Fe3Mn2Pt4Cu3 [P2/m, monoclinic] | DFT-HSE06 | net spin moment: 1.05 μB per atom
KCdCrBr6 [P312, trigonal], biaxial ε∥ = -1%, (0001) plane | DD-PBE0 | net spin moment: 0.33 μB per atom
In2Ga2ZnCuO8 [Pm], +1% uniaxial strain along [010] | DFT-HSE06 | net spin moment: 0.07 μB per atom
MnPtSe3S [Pm, monoclinic], magnetic ordering: 120° spiral | DFT (LDA) | net spin moment: 0.00 μB per atom
MoAu3Te4 [P-43m] | DFT (LDA) | net spin moment: 0.07 μB per atom
MnFe4Pt3Pd4 [Pmmm, orthorhombic] | DFT-HSE06 (remark: not the ground state) | net spin moment: 1.71 μB per atom
Fe2Pt3Pd7 [C2/m, monoclinic], shear strain of +3.6% between the [010] and [100] directions | DFT (LDA) | net spin moment: 0.74 μB per atom
DyFe3B2 [P6/mmm, hexagonal] | DFT-r2SCAN | net spin moment: 1.65 μB per atom
Mg4TiAg5 [P4/mmm, tetragonal] | TM | net spin moment: 0.10 μB per atom
ScFe2Ga4 [I4/mmm, tetragonal], 6 GPa | DFT-PBEsol | net spin moment: 0.46 μB per atom
FeRu2Co2Pt4 [Cm] | DFT-PBEsol | net spin moment: 0.68 μB per atom
RbNaIrF6 [P312, trigonal] | HISS | net spin moment: 0.11 μB per atom
CrS [P63/mmc], -1.2% biaxial strain in the (0001) plane | DFT-r2SCAN | net spin moment: 0.00 μB per atom
TiOsFeAl [F-43m, cubic], +3.6% (001) biaxial strain, out-of-plane dimension fixed | DFT-r2SCAN (remark: doubtful: the cells may be in different spin or electronic states, so their differences needn't come from the stated change) | net spin moment: 0.41 μB per atom
MnGaGe [P4/nmm, tetragonal], +3.6% (001) biaxial strain, out-of-plane dimension fixed | WC | net spin moment: 0.57 μB per atom; vs expt.: unstrained MnGaGe (P4/nmm): net moment = 0.553 μB/atom (at 4.2 K, from the saturation magnetisation)
SrFeAlSe4 [P4/nbm, tetragonal] | AM05 | net spin moment: 0.68 μB per atom